Crystal	Symmetry	System	Functional	Remark	Result	observed
hexagonal ReVMo₂S₈	P-6m2	+2% equibiaxial strain in (0001), other strain components zero	PBE+D3(BJ)	-	calculated band gap 0.00 eV	-
Ru$_{3}$Ge$_{2}$	P-6m2	-	PET-OMat-S (machine-learned potential)	-	volume 15.8 Å³ per atom	-
La$_{2}$FeScO$_{6}$	P4/mmm	-	PBEsol+U	-	density of states within about 0.2 eV of the Fermi level 0.395 states/eV per atom; spin polarisation near the Fermi level -77.42 %	-
K$_{2}$SeO	P6$_{3}$mc	uniaxially strained by +1.6% along [0001]	PET-OMat-S (machine-learned potential)	-	volume 27.3 Å³ per atom	-
Ga$_{6}$P$_{5}$As	R3	-	GFN1-xTB (tight binding)	-	bulk modulus 67 GPa	-
zincblende SnC	F-43m	-	HSE06	-	calculated smallest direct gap 1.671 eV	-
W$_{2}$Mo	P-3m1	+1.5% isotropic strain within the (0001) plane	PBEsol	-	density of states within about 0.2 eV of the Fermi level 0.508 states/eV per atom; mean Fermi velocity 7.626 10⁵ m/s; energy relative to the unstrained cell 11.54 meV/atom; mean in-plane stress, positive in tension 7.782 GPa	-
K$_{2}$Sb$_{2}$ZrS$_{6}$	P-3	-	PBEsol	-	elastic constant C33 47.76 GPa; elastic constant C44 11.81 GPa	-
Pd$_{2}$GaSb	Pmn2$_{1}$	-	vdW-DF-cx	-	density of states within about 0.2 eV of the Fermi level 0.290 states/eV per atom	-
Mg$_{4}$Se$_{3}$Te	Cm	-	PET-MAD-S 1.6 (machine-learned potential)	-	volume 28.1 Å³ per atom	-
PbGe7	P3m1	-	PBEsol	-	volume 24.9 Å³ per atom	-
In$_{3}$GaO$_{6}$	R3	uniaxially strained by +2.4% along [0001]	PBE	-	mean transverse strain -0.554 %	-
ScAlN$_{2}$	P4/mmm	[100], [001] shear strain component = +1.5%	optB86b-vdW	-	electron effective mass 0.23 electron masses	-
LaYFe$_{2}$O$_{6}$	P4/mmm	-	PET-OMat-S (machine-learned potential)	-	volume 12.0 Å³ per atom	-
Li2PbSn	P4/mmm	+1.5% uniaxial strain along [110]	MACE-MPA-0 (machine-learned potential)	-	volume 21.9 Å³ per atom	-
PbSi$_{4}$C$_{5}$	R3m	+2.4% isotropic strain within the (0001) plane	PBE+D3	-	volume 12.3 Å³ per atom	-
Ni$_{4}$N	Pm-3m	-	revPBE	-	density of states within about 0.2 eV of the Fermi level 1.621 states/eV per atom; spin polarisation near the Fermi level -63.01 %; largest spin moment on one atom 0.728 μB	-
ReSTe	F-43m	-	PBE	-	volume 22.0 Å³ per atom	volume 21.11 Å³/atom (296 K, diffraction)
Bi$_{2}$Sb$_{2}$SeTe$_{5}$	-	2D sheet, uniaxial strain of +3% parallel to the shortest primitive vector, no Poisson relaxation	HSE06+D3(BJ)	doubtful: the k-points may have missed a band edge, or a crossing of bands	calculated band gap 0.94 eV	-
Ca4HfN4	P-1	+2% biaxial strain in the (100) plane, other dimensions held	PBE0@PBE	-	calculated smallest direct gap 2.948 eV	-
PtSeS	P-3m1	-	vdW-DF-C09	-	elastic constant C44 43.48 GPa; Poisson's ratio (Hill average) 0.232	-
NaBiSe$_{2}$	R-3m	-	PBE0@PBE	-	calculated band gap 2.31 eV	-
SbVTe$_{4}$	P-6m2	-	LDA	-	density of states within about 0.2 eV of the Fermi level 0.675 states/eV per atom; spin polarisation near the Fermi level -20.48 %; largest spin moment on one atom 0.610 μB	-
rutile SnO2	P42/mnm	+2.25% shear strain between [100] and [001]	PBE	-	electron effective mass 0.17 electron masses	unstrained SnO2 (rutile, P42/mnm): electron mass 0.24 m_e